Computed values

- monoclinic Sn2P2Se6 (space group P2_1/c, No. 14), (011)-oriented surface: r2SCAN+rVV10 surface energy 0.22 J/m2
- CrVO4-type VPO4: r2SCAN+U free path beyond which half of the heat is carried at 600 K by the Boltzmann equation in r2SCAN+U 18.3 nm, share of the heat-carrying phonons' scattering that is by four-phonon collisions at 600 K by the Boltzmann equation in r2SCAN+U 7.0 %
- Co2FeGa (space group Fm-3m): r²SCAN density 8.86 g/cm³, energy above competing phases -14 meV/atom, cohesive energy 4.49 eV/atom, states at Fermi level 0.34 per eV per atom
- monoclinic ordered SrIn0.5Al1.5 (space group Cm, No. 8): r2SCAN, from the Fermi surface mean plasma frequency 2.48 eV
- Ag3SnTe4 (space group I-42m): r2SCAN+rVV10 (remark: without scattering by electrons; metallic, and in good metals electrons carry most of the heat; the lattice part leaves out scattering by electrons, so may be too high) electronic thermal conductivity by Wiedemann Franz at 300 K (PBEsol + spin-orbit coupling) 12.00 W/(m K), lattice thermal conductivity along a at 300 K by the Boltzmann equation in r2SCAN 1.33 W/(m K), lattice thermal conductivity along b at 300 K by the Boltzmann equation in r2SCAN 1.33 W/(m K), lattice thermal conductivity along c at 300 K by the Boltzmann equation in r2SCAN 1.62 W/(m K), mean lattice thermal conductivity with one isotope of each element at 300 K by the Boltzmann equation in r2SCAN 1.43 W/(m K), lattice thermal conductivity in its best direction at 300 K by the Boltzmann equation in r2SCAN 1.62 W/(m K)
- CuSe2 (space group Pa-3): r²SCAN formation energy -0.13 eV/atom [observed: CuSe2 (Pnnm): formation enthalpy -0.149 eV per atom (at 298 K, by calorimetry)]
- monoclinic Cu2ZnSiSeS3 (space group Cm, No. 8): Boltzmann equation in r2SCAN share of the lattice thermal conductivity that is tunnelling between modes at 300 K by the Boltzmann equation in r2SCAN 1.70 %, ratio of the best direction's lattice thermal conductivity to the worst's at 300 K by the Boltzmann equation in r2SCAN 1.15, lattice thermal conductivity in r2SCAN at 300 K in the worst direction 6.47 W/(m K), mean width of the phonons, as a share of their frequency, at 300 K by the Boltzmann equation in r2SCAN 2.49 %, mean lattice thermal conductivity at 300 K by the Boltzmann equation in r2SCAN 6.82 W/(m K)
- rhombohedral Pb4Zr3TeO13 (space group R3m, No. 160), (10-17)-oriented surface: r2SCAN+rVV10 surface energy 1.15 J/m2
- BiNiIO6 (space group P-31c): HSE free path beyond which half of the heat is carried at 300 K by the Boltzmann equation in HSE06 18.0 nm, share of the heat-carrying phonons' scattering that is by four-phonon collisions at 300 K by the Boltzmann equation in HSE06 9.2 %
- La2B8O15 (space group P2/c): r²SCAN shear modulus 124 GPa, Young's modulus 304 GPa
- KCaBiCl6 (space group P21), temperature: 900, bands: hse06, carriers: electrons, doping: 19: r2SCAN's bands fitted to HSE06's (with spin-orbit coupling) band gap of the bands used, in HSE06 with spin-orbit coupling 3.81 eV
- P (space group P-1): HSE06+D3 computed band gap 3.21 eV [observed: band gap 1.9 eV (fibrous red phosphorus)]